Computed values

Q: What does r²SCAN give for In2GaYN4 in Pm (ε_[001] = +2%, uniaxial)?
A: The cell length a is 5.468 Å, the b lattice parameter is 3.499 Å, the c-axis lattice parameter is 6.322 Å, the ρ is 6.101 g cm⁻³, the mean NN distance is 2.077 Å and the minimum first-shell coordination distance d_min of In is 2.157 Å.

Task: estimate the rev-vdW-DF2 result for FeBi in Cmcm (remark: not the ground state).
Answer: DOS near EF (about ±0.4 eV) 1.223 states/eV per atom and maximum local spin moment 2.130 μ_B

Q: What does rigid-ion Morse (force field) give for SrTiO3 in R3m?
A: The total energy with respect to the P4mm structure is 0.00 meV per atom.

Task: estimate the r²SCAN result for Pd6AlBBi in P-6.
Answer: atomic volume 15.0 Å³ per atom

Q: What does MACE-MPA-0 (machine-learned potential) give for Rh2Cu in I4/mcm?
A: The atomic volume is 13.7 Å³ per atom.

Q: What does LDA give for IrRhAl2 in P4/mmm (under biaxial strain of +2% in the (001) plane)?
A: The atomic volume is 13.3 Å³ per atom.

Task: estimate the optB88-vdW result for CsCl-type ScAl (under biaxial strain of -0.5% in the (001) plane).
Answer: atomic volume 19.2 Å³ per atom

Experiment gives Ge (Fd-3m) a highest zone-centre phonon of 300.5 cm⁻¹ (diamond cubic, 300 K, micro-Raman spectroscopy).
Q: What does PET-OMAD-S (machine-learned potential) give for diamond-cubic Ge (remark: without LO-TO splitting)?
A: The highest-frequency Γ mode without LO–TO splitting is 284 cm⁻¹.

Q: What does CHGNet 0.3.0 (machine-learned potential) give for Co3NiSi4 in R3 (under biaxial strain of -0.75% in the (0001) plane)?
A: The strain energy is 0.853 meV per atom and the half-trace of the in-plane stress tensor (compression negative) is -1.664 GPa.

Experiment gives MgZn2O3 (alloy, P63mc) a band gap of 3.99 eV (film, optical transmission).
Task: estimate the HSE06 result for MgZn2O3 in P3m1 (P3m1 atomic arrangement with 17% mixed pairs).
Answer: computed Eg^dir 2.927 eV

Task: estimate the MACE-MPA-0 (machine-learned potential) result for Ti3Nb2C2N3 in R3m (+2.25% biaxial strain in the (0001) plane).
Answer: atomic volume 10.6 Å³ per atom

Q: What does PBE give for CsBr in Pm-3m (on the lattice of CsI)?
A: The mean NN distance is 4.040 Å and the Br-site bond length averaged over the 8 nearest neighbours is 4.040 Å.

Q: What does r²SCAN give for Sr2FeNbO6 in P4/mmm (under biaxial strain of +4.5% in the (110) plane, other dimensions fixed)?
A: The net magnetic moment μ is 0.47 μB per atom.

Q: What does PBEsol give for ScCu2InO4 in C2/m?
A: The bulk modulus B is 139 GPa.

Q: What does PBE give for FeCoNi2 in I-4m2?
A: The formation energy is -0.03 eV atom⁻¹.

Experiment gives CuCl (F-43m) a highest zone-centre phonon of 173 cm⁻¹ (single crystal, 80 K, Raman).
Q: What does PET-OMAD-S+D3(BJ) (machine-learned potential) give for zinc-blende CuCl in F-43m (remark: without LO-TO splitting)?
A: The highest-frequency Γ mode without LO–TO splitting is 189 cm⁻¹.

Task: estimate the LDA result for ordered InTe0.5Se0.5 in R3m.
Answer: atomic volume 30.8 Å³ per atom

Task: estimate the PET-OMat-S (machine-learned potential) result for MnPtGa in F-43m (remark: not the ground state).
Answer: min. optical phonon freq. at Γ (imag. as negative) 161.3 cm⁻¹

Q: What does rSCAN give for a sheet of Hf3S4Se2?
A: The EA is 5.09 eV.

Experimentally, PbBr2 (Pnma) has a refractive index of 2.53 (white light).
Q: What does PBEsol give for PbBr2 in P42/mnm?
A: The average electronic part of the relative permittivity is 5.206 and the isotropically averaged refractive index n(λ → ∞) is 2.282.

Task: estimate the LDA result for Cd2PbSnS4 in Cmmm.
Answer: formation energy -0.54 eV atom⁻¹

In experiments on MgO (rock-salt, Fm-3m), the band gap is 8.0 eV (approximate value).
Q: What does PBE give for h-MgO in P63/mmc (initialized in the wurtzite phase)?
A: The computed Eg^dir is 3.587 eV.

Task: estimate the SevenNet-l3i5+D3(BJ) (machine-learned potential) result for SnSi2O6 in C2.
Answer: bulk modulus B 36 GPa

Task: estimate the PBEsol result for Ti2Pt2GeSi in P-4m2 (under biaxial strain of +0.75% in the (001) plane) (remark: without LO-TO splitting).
Answer: highest-frequency Γ mode without LO–TO splitting 342 cm⁻¹